Computed values

lillianite (Bi<sub>2</sub>Pb<sub>3</sub>S<sub>6</sub>); vdW-DF2; V/N 29.0 A^3/atom; vs lab value: volume = 25.89 Å³/atom (diffraction)
ZrI<sub>3</sub> (zirconium iodide) (Pmmn, no. 59); r2SCAN; lattice constant b 13.130 Å; vs lab value: a = 6.679, b = 12.594, c = 7.292 Å (293 K, diffraction, on the paper's own axes)
IrS2 (Pnma); r2SCAN; a-axis lattice constant 19.962 Å; lattice constant b 3.582 Å; length of lattice vector c 5.658 Å; vs lab value: a = 19.791, b = 3.567, c = 5.624 Å (diffraction, on the paper's own axes)
orthorhombic CaCl<sub>2</sub> (Pnnm, no. 58); rev-vdW-DF2; a-axis lattice constant 6.173 Å; lattice constant b 6.471 Å; length of lattice vector c 4.127 Å; vs lab value: a = 6.261, b = 6.429, c = 4.167 Å (298 K, X-ray powder diffraction, on the paper's own axes)
chalcopyrite CuTlSe<sub>2</sub>; HSE06, corrected for spin-orbit coupling; calculated energy band gap 0.00 eV
BaHgSe<sub>2</sub> (barium mercury selenide) (Pmc2<sub>1</sub>, no. 26), on the r2SCAN+rVV10 structure; r2SCAN+rVV10 with independent particles and HSE06's gap, where absorption reaches 1 per μm (remark: by direct transitions alone, 0.10 eV above the indirect gap); calculated optical gap E<sub>opt</sub> 1.67 eV; vs lab value: band gap = 1.56 eV (optical diffuse reflectance spectroscopy)
chalcopyrite FeCuS<sub>2</sub>; rev-vdW-DF2; longitudinal sound velocity 4.94 km/s; shear-wave speed 2.23 km/s; T<sub>Debye</sub> 286 K; vs lab value: longitudinal speed of sound = 4.72 km/s (tetragonal chalcopyrite, ceramic, 300 K, ultrasonic 5 MHz transducer), transverse speed of sound = 2.536 km/s (tetragonal chalcopyrite, ceramic, 300 K, ultrasonic 5 MHz transducer), Debye temperature = 294 K (chalcopyrite)
CsCl-type RhSc; vdW-DF2; V/N 17.9 A^3/atom; vs lab value: volume = 16.45 Å³/atom (diffraction)